DFT results

- H4N2Sr in Fddd, #70, Rb_{Sr}, 1 in every 4 substituted: r2SCAN highest spin magnetic moment among all atomic sites 0.120 μB
- Hf2Se8VZr in P2/m, #10: HSEsol highest spin magnetic moment among all atomic sites 1.726 μB
- F6KMnRb in F-43m, #216, (110) surface, slab thickness = 11.8 Å: r2SCAN+rVV10 highest spin magnetic moment among all atomic sites 2.563 μB
- AuCoNa2O4 in Amm2, #38: PBEsol+U (remark: not the ground state) highest spin magnetic moment among all atomic sites 2.952 μB
- Cl6LiRb2Ti in P-3m1, #164, (10-10) surface, slab thickness = 12.1 Å: HSE06 highest spin magnetic moment among all atomic sites 0.861 μB
- full-Heusler Co2FeGa: BEEF-vdW highest spin magnetic moment among all atomic sites 2.743 μB
- As2BaO8V in C2/m, #12, (100) surface, slab thickness = 4.1 Å: HSE12s highest spin magnetic moment among all atomic sites 0.680 μB
- O2Pr2Te in I4/mmm, #139: r2SCAN highest spin magnetic moment among all atomic sites 1.892 μB
- NaHCN2 in Pbcm, #57, Ga_{C}, 1 in every 8 substituted: LDA (remark: doubtful: the result may have an error that comes from the set-up or the analysis) highest spin magnetic moment among all atomic sites 0.186 μB
- OTi in P-62m, #189, Cr_{Ti} (3-fold site), 1 in every 18 substituted: HISS (remark: doubtful: differences from other cells or methods may come from unequal k-meshes, smearings or other settings) highest spin magnetic moment among all atomic sites 3.162 μB
- CrCu4Se4 in I-42m, #121: HSE12 highest spin magnetic moment among all atomic sites 3.055 μB
- BiClMnS2 in Pnma, #62, (010) surface, slab thickness = 3.8 Å: PBEsol (remark: not the ground state) highest spin magnetic moment among all atomic sites 4.213 μB
- Cl2MoO2 in Cc, #9, V_{Cl}× (site 2 of 2), simulation box of 30 atoms: HISS (remark: doubtful: the result may have an error that comes from the set-up or the analysis) highest spin magnetic moment among all atomic sites 0.482 μB
- half-Heusler GdNiSb: PBEsol highest spin magnetic moment among all atomic sites 6.807 μB
- LiLa2FeO6 in R-3: HLE17 (remark: not the ground state) highest spin magnetic moment among all atomic sites 2.657 μB
- wurtz-stannite Cu2MnS4Si: PBEsol highest spin magnetic moment among all atomic sites 4.044 μB [lab value: ordered moment = 4.1 μB (for Mn, 2 K, neutron powder diffraction)]
- NNa12Np4O15 in Cmm2, #35: PBEsol highest spin magnetic moment among all atomic sites 1.623 μB
- NdY3S6 in P21/m: PBEsol+SOC highest spin magnetic moment among all atomic sites 2.860 μB, maximum on-site orbital magnetic moment (absolute value) 1.782 μB
- BaMoO8V2 in C2/m, #12: r2SCAN (remark: doubtful) highest spin magnetic moment among all atomic sites 1.382 μB
- AgF6KSi in P312, #149, Mg_{Ag}, 1 in every 6 substituted: PBEsol (remark: doubtful: the result may have an error that comes from the set-up or the analysis) highest spin magnetic moment among all atomic sites 0.158 μB
- Mn2O8SnSr2 in C2/m, #12, (110) surface, slab thickness = 5.2 Å: HISS (remark: doubtful: the result may have an error that comes from the set-up or the analysis) highest spin magnetic moment among all atomic sites 2.597 μB
- Br6InSnV in P312, #149: r2SCAN highest spin magnetic moment among all atomic sites 2.301 μB
- Ag4Fe2Sn2Se7S in Pm: HSE06 (remark: not the ground state) highest spin magnetic moment among all atomic sites 3.459 μB
- Nb3VS8 in Imm2: r2SCAN+D3(BJ) highest spin magnetic moment among all atomic sites 1.256 μB
- ilmenite-type Cl3MnNa: r2SCAN+rVV10 highest spin magnetic moment among all atomic sites 4.562 μB
- defect chalcopyrite CoGa2S4: r2SCAN+rVV10 highest spin magnetic moment among all atomic sites 2.388 μB
- As2BaMnO8 in C2/m, #12, (100) surface, slab thickness = 8.1 Å: PBEsol+U (remark: not the ground state) highest spin magnetic moment among all atomic sites 2.725 μB
- orthorhombic CuGeO3: MS-B86bl (remark: not the ground state) highest spin magnetic moment among all atomic sites 0.690 μB
- EuKNaNbO5 in P4/nmm, #129, (100) surface, slab thickness = 5.6 Å: r2SCAN highest spin magnetic moment among all atomic sites 5.899 μB
- BaCrCuTe3 in P2_1/m, #11, (010) surface, slab thickness = 4.2 Å: HSE06 highest spin magnetic moment among all atomic sites 3.595 μB
- MnAt2 in C2/m: r2SCAN highest spin magnetic moment among all atomic sites 4.634 μB
- H6MnNaRb2 in P-3m1, #164, (11-20) surface, slab thickness = 11.9 Å: revTPSS highest spin magnetic moment among all atomic sites 2.099 μB